{"formula": "PdCoSi2", "sg": "P4/mmm", "xc": "PET-OMat-S (machine-learned potential)", "isotropic shear modulus μ (Hill approximation) [GPa]": 23.85, "VRH-averaged elastic modulus E [GPa]": 68.28, "c11 [GPa]": 206.0, "c12 [GPa]": 151.4, "c13 [GPa]": 142.3, "c33 [GPa]": 207.7}
{"formula": "orthorhombic CaTiO3", "sg": "Pnma", "case": "-0.5% uniaxial strain along [001]", "xc": "WC", "total energy per atom referenced to zero strain [meV/atom]": 0.263, "axial stress under uniaxial loading (tensile positive) [GPa]": -1.232}
{"formula": "Al2PtCo", "sg": "Fm-3m", "xc": "optB88-vdW", "cell volume per atom [Å3/atom]": 13}
{"formula": "zinc blende ZnS", "xc": "GGA-PBE", "cell volume per atom [Å3/atom]": 20, "expt.": "volume 19.09 Å³/atom (diffraction)"}
{"formula": "PbSi2C3", "sg": "P63mc", "case": "biaxial ε∥ = +3%, (11-20) plane", "xc": "HSE06@PBE", "computed Eg (direct) [eV]": 1.342}
{"formula": "Nb5Ge3", "sg": "I4/mcm", "case": "+2% equibiaxial strain in (001), other strain components zero", "xc": "GGA-PBE", "D(E) averaged from about 0.4 eV below to about 0.4 eV above EF [states/eV per atom]": 0.474, "total energy per atom referenced to zero strain [meV/atom]": 17.34, "mean in-plane stress (negative in compression) [GPa]": 7.903}
{"formula": "Sn2SeTe3", "sg": "P3m1", "xc": "PET-OMAD-S (machine-learned potential)", "remark": "doubtful: it includes the strain energy of another functional's geometry", "formation energy per atom [eV atom⁻¹]": -0.1}
{"formula": "TaNbSe5", "sg": "P2/m", "xc": "rSCAN", "computed bandgap energy [eV]": 0.0}
{"formula": "Ni2SeO", "sg": "P4/mmm", "xc": "PW91", "remark": "doubtful", "cell volume per atom [Å3/atom]": 13}
{"formula": "InCsS3", "sg": "P21/c", "xc": "HSE06@PBE", "computed Eg (direct) [eV]": 3.132}
{"formula": "antifluorite dimagnesium plumbide", "case": "biaxial ε∥ = +0.75%, (001) plane", "xc": "EAM (force field)", "remark": "without LO-TO splitting", "ω_max(Γ) [cm-1]": 162}
{"formula": "NaCoZr2F11", "sg": "C2/m", "case": "-2% uniaxial strain along [010]", "xc": "GGA-PBEsol", "longest F bond length in the first coordination shell [Å]": 2.506, "mean transverse strain ε_trans [%]": 0.332}
{"formula": "Re2S3Se", "case": "two-dimensional (2D) nanosheet, cell parameters taken from W2S3Se", "xc": "HSE", "computed bandgap energy [eV]": 0.0}
{"formula": "NbTiSr2O6", "sg": "P4/mmm", "xc": "AM05", "D(E) averaged from about 0.2 eV below to about 0.2 eV above EF [states/eV per atom]": 0.201}
{"formula": "LaLi", "sg": "Pm-3m", "xc": "PET-OMAD-S (machine-learned potential)", "c11 [GPa]": 19.53, "c12 [GPa]": 22.69, "c44 [GPa]": 17.90}
{"formula": "titanium(IV) oxide", "sg": "Fd-3m", "xc": "GGA-PBEsol", "remark": "doubtful", "directionally averaged hole effective mass (harmonic mean) [m_0]": 1.283, "expt.": "TiO2 (anatase, I41/amd): hole mass 0.8 m_e"}
{"formula": "WMoN2", "sg": "Pmm2", "case": "+0.5% biaxial strain in the (010) plane", "xc": "DFT-LDA", "cell volume per atom [Å3/atom]": 10}
{"formula": "B2Te3", "sg": "R-3c", "xc": "HSE06@PBE", "computed bandgap energy [eV]": 1.0}
{"formula": "VTa3O10", "sg": "Pm", "case": "external pressure of 10 GPa", "xc": "optB88-vdW+U", "remark": "doubtful", "me* [m_0]": 1.61}
{"formula": "ScCsRb2F6", "sg": "I4/m", "case": "biaxial ε∥ = +1.2%, (110) plane", "xc": "r²SCAN", "total energy per atom referenced to zero strain [meV/atom]": 0.852, "mean in-plane stress (negative in compression) [GPa]": 0.761}
{"formula": "Hf2TiSe4Te2", "sg": "P3m1", "case": "+1.6% biaxial strain in the (0001) plane", "xc": "rev-vdW-DF2", "remark": "doubtful", "D(E) averaged from about 0.2 eV below to about 0.2 eV above EF [states/eV per atom]": 0.186}
{"formula": "CdKSb", "sg": "P4/nmm", "case": "biaxial ε∥ = -3%, (001) plane", "xc": "B3LYP", "computed bandgap energy [eV]": 0.9}
{"formula": "Lu2BiLaO6", "sg": "Pm", "xc": "GGA-PBE", "formation energy per atom [eV atom⁻¹]": -2.8}
{"formula": "VPtSi", "sg": "P63/mmc", "case": "biaxial ε∥ = -1.5%, (0001) plane", "xc": "CHGNet 0.3.0 (machine-learned potential)", "cell volume per atom [Å3/atom]": 14}